DFT results

PET-MAD-S 1.6 (machine-learned potential) run on Li4Au3Sb (I4/mmm) finished: volume = 16.3 Å³ per atom
N12 run on Co2B (I4/mcm), ISPIN = 1 finished: volume = 8.5 Å³ per atom [experiment: Co2B (I4/mcm): volume = 8.85 Å³/atom (diffraction)]
PBEsol run on Pd2B (Pnnm), under 4 GPa finished: volume = 12.2 Å³ per atom [experiment: Pd2B (Pnnm) at ambient pressure: volume = 12.47 Å³/atom (diffraction)]
r2SCAN run on MnFe3PtNi3 (Cm) (remark: not the ground state; doubtful) finished: volume = 12.3 Å³ per atom
HSE06+D3 run on C6H16Al2Cl4N2 (P-1), -0.5% uniaxial strain along [010] finished: volume = 11.4 Å³ per atom
r²SCAN+D3(BJ) run on C12H16CdN2O8 (C2/m) finished: volume = 9.4 Å³ per atom [experiment: volume = 9.86 Å³/atom (293 K, diffraction)]
HSE06 run on Y4CuO7 (C2/m) finished: volume = 12.8 Å³ per atom
HSE06 run on Mg2HfGeO6 (R3), under uniaxial strain of +2.4% in the [0001] direction finished: volume = 10.6 Å³ per atom
r2SCAN run on Hf2Ti2PdCu (Cmmm), -1.2% (001) biaxial strain finished: volume = 17.2 Å³ per atom
SevenNet-l3i5 (machine-learned potential) run on Mg3LaSc2 (P4/mmm) (remark: doubtful: it relaxed to a cell whose proportions differ from the given one's by over 8%) finished: volume = 26.0 Å³ per atom
rev-vdW-DF2 run on GaSCl (P3m1) finished: volume = 23.5 Å³ per atom
PBEsol run on Al7PAs6 (R3m) finished: volume = 22.6 Å³ per atom
PBEsol run on Ni2AgSb (P4/mmm) finished: volume = 14.3 Å³ per atom
LDA run on MnFe2Al (F-43m) (remark: not the ground state; doubtful: the run may have ended in a false, metastable or unconverged electronic or spin state) finished: volume = 10.7 Å³ per atom
PET-OMAD-S (machine-learned potential) run on D022 TaPd3 finished: volume = 14.9 Å³ per atom [experiment: volume = 15.01 Å³/atom (diffraction)]
PET-MAD-S 1.6 (machine-learned potential) run on ordered Ta0.25Nb0.75As0.25P0.75 (Cm), -1.5% (001) biaxial strain finished: volume = 16.0 Å³ per atom